Task: estimate the vdW-DF2 result for YNiBi (F-43m) (on the lattice of YPdBi).
Answer: largest atomic spin magnetic moment 0.000 μ_B

Q: What does LDA give for hexagonal GdCl₃ (+2% uniaxial strain along [0001])?
A: The largest atomic spin magnetic moment is 6.934 μ_B.

Task: estimate the GGA-PBEsol result for KAgVF₆ (F-43m).
Answer: largest atomic spin magnetic moment 0.964 μ_B

Q: What does r²SCAN give for CaCoCr₃O₈ (R-3m)?
A: The largest atomic spin magnetic moment is 2.430 μ_B.

Task: estimate the GGA-PBE result for Cr₂SiO₄ (Fddd).
Answer: largest atomic spin magnetic moment 2.678 μ_B

Task: estimate the PBE+U result for SrInCrF₆ (P-31c).
Answer: largest atomic spin magnetic moment 2.910 μ_B

Q: What does LDA+U give for CdCrF₄ (I4/mcm)?
A: The largest atomic spin magnetic moment is 3.769 μ_B.

Q: What does GGA-PBEsol give for MnFeCo₃Ni₃ (P-4m2) (-3% biaxial strain in the (001) plane)?
A: The largest atomic spin magnetic moment is 2.710 μ_B, the strain energy is 17.26 meV atom⁻¹ and the avg. in-plane stress (+ = tension) is -9.145 GPa.

Q: What does PBE+U give for FeTa₂O₆ (P4₂/mnm)?
A: The largest atomic spin magnetic moment is 3.750 μ_B.
When it is measured, the ordered moment is 4.08 μB (for Fe).

Q: What does GGA-PBEsol give for a sheet of CrOCl (+2.4% biaxial strain in its plane)?
A: The largest atomic spin magnetic moment is 2.439 μ_B, the strain energy is 12.63 meV atom⁻¹ and the average in-plane stress (tensile positive) is 4.003 N/m.

Task: estimate the PBE+U result for Fe₂HgN₂O₈ (Fddd).
Answer: largest atomic spin magnetic moment 3.740 μ_B

Task: estimate the PBEsol+U result for ScBi₂FeO₆ (R3) (+1.5% biaxial strain in the (0001) plane) (remark: not the ground state).
Answer: largest atomic spin magnetic moment 4.238 μ_B

Q: What does GGA-PBE give for LiNi₆AsP₃ (P-6m2)?
A: The largest atomic spin magnetic moment is 0.000 μ_B.

Task: estimate the RPBE result for layered Li2MnO3 (C2/m) (+1.5% uniaxial strain along [100], other dimensions held) (remark: not the ground state).
Answer: largest atomic spin magnetic moment 2.669 μ_B
Measurements on unstrained Li2MnO3 (C2/m) find an ordered moment of 2.345 μB (for Mn, 6 K, neutron powder diffraction).

Task: estimate the GGA-PBE result for CaNdZnTaO6 (F-43m) (on the lattice of SrNdZnTaO6).
Answer: largest atomic spin magnetic moment 2.978 μ_B

Q: What does HSE03 give for CoMgV₄O₈ (F-43m) (on the lattice of CoMgCr4O8)?
A: The largest atomic spin magnetic moment is 2.686 μ_B.

Q: What does GGA-PBE give for YFeO₃ (R3c)?
A: The largest atomic spin magnetic moment is 3.693 μ_B.

Q: What does GGA-PBE give for La3Ni5Ge (Imma)?
A: The largest atomic spin magnetic moment is 0.000 μ_B.

Q: What does LAK give for GdAgS2 (R3m) (-3.6% biaxial strain in the (0001) plane)?
A: The largest atomic spin magnetic moment is 6.738 μ_B.

Q: What does r²SCAN give for CaCuVF₆ (P-31c)?
A: The largest atomic spin magnetic moment is 2.030 μ_B.

Q: What does PBE+U give for NaCrO₂ (C2/m) (+3% biaxial strain in the (001) plane)?
A: The largest atomic spin magnetic moment is 2.845 μ_B.

Task: estimate the r²SCAN result for Tl₂CrO₂F (P-3m1).
Answer: largest atomic spin magnetic moment 2.970 μ_B

Q: What does r²SCAN give for Ba₄Cr₆WO₁₆ (Fmm2)?
A: The largest atomic spin magnetic moment is 2.730 μ_B.

Task: estimate the PW91 result for a sheet of VSeTe (on the lattice of MoSeTe).
Answer: largest atomic spin magnetic moment 0.915 μ_B